First-principles data

[r2SCAN] Y3In5 (Cmcm), (111) surface: work function φ = 3.58 eV
[r²SCAN+rVV10] K₂Pd₃S₄ (Fddd): net spin moment = 0.00 μB/atom
[HSE06] Lu₇Y₈CoO₁₆(O₂)₈ (Cm): calculated band gap Eg = 2.65 eV
[r²SCAN+rVV10] Hf₂Zr₂N₃ (C2/m), (0 0 1)-oriented surface: surface energy = 2.31 J/m^2
[r2SCAN] CaReN₃ (C2/c): mass density = 5.76 g/cm^3, energy relative to the most stable decomposition products = -49 meV per atom, cohesive energy Ec = 5.50 eV per atom
[HSE06] CuAl₂AsSe₂ (I-4m2): calculated direct gap Eg^dir = 1.83 eV, calculated Eg (with SOC) = 1.77 eV
[r²SCAN+rVV10, harmonic] KAg2NbSe4 (Ama2): lowest zone-center optical phonon frequency from r2SCAN (imaginary modes shown as negative) = 14 1/cm, highest Γ-point phonon frequency without LO-TO splitting (r2SCAN) = 316 1/cm, lowest wavenumber of the cell-doubling phonons calculated with r2SCAN (negative if imaginary) = -25 1/cm, wavenumber of the largest imaginary mode at the r²SCAN level (written as negative, 0 if absent) = -25 1/cm, highest phonon frequency calculated with r2SCAN = 321 1/cm
[r²SCAN+rVV10] AgAlTeSe (I2₁2₁2₁): bulk modulus B = 53 GPa
[the study of a defect in DD-RSH-CAM (with r²SCAN's lattice and size correction)] enargite-type Cu₃PSe₄, point defect Cᵢ: acceptor charge transition level (CTL) of the defect above EV in DD-RSH-CAM = 1.55 eV
[r²SCAN+rVV10] Zr₃Ge (P4₂/n), (5 1 0)-oriented surface: work function φ = 3.62 eV
[r²SCANh] ordered Zn₂Zr₀.₁₂₅Ti₀.₈₇₅O₄ (C2): net spin moment = 0.00 μB/atom
[r2SCAN] CsNdCuTe₃ (Cmcm), (1 3 0)-oriented surface: surface energy = 0.25 J/m^2
[r²SCAN+rVV10] K3Ca2F7 (I4/mmm): bulk modulus B = 47 GPa
[evGW0] BaY₂S₄ (Pnma): calculated band gap Eg = 3.49 eV
[r2SCAN] Li₂ZnGeS₄ (Pc): ΔHf = -1.04 eV per atom
[HSE06] BiAsSe₃ (R3m): calculated band gap Eg = 0.77 eV
[HSE06] Er₃GaS₆ (Cmc2₁) (remark: 4f levels left out): calculated band gap Eg = 3.09 eV; vs experiment: band gap 3.08 eV (powder, optical absorption edge)
[HSEsol] Pb₁₁ZnSn₄Te₁₆ (Cm): net spin moment = 0.00 μB/atom
[r2SCAN] La₂Ir₃Pb₅ (Ibam) (remark: the magnetic order is undecided): net spin moment = 0.00 μB/atom
[r2SCAN] ScZrN₂ (P4/mmm): calculated band gap Eg = 0.00 eV
[r2SCAN] Cu2CdSiTeSe3 (Cm), (11-2) surface: surface energy = 0.41 J/m^2
[G0W0 from r²SCAN] BiInSe₃ (Ama2): calculated Eg (G0W0) = 1.95 eV; vs experiment: BiInSe3 (alloy, R-3m): band gap 0.85 eV (film, optical)
[r²SCAN+rVV10] Au₃Sb(NO₂)₄(NO₃)₁₆ (P-1), (1 -1 0)-oriented surface (remark: perhaps lowered by a distortion): surface energy = 0.22 J/m^2
[r2SCAN] Co2MnGe (Fm-3m), (110) surface: surface energy = 2.06 J/m^2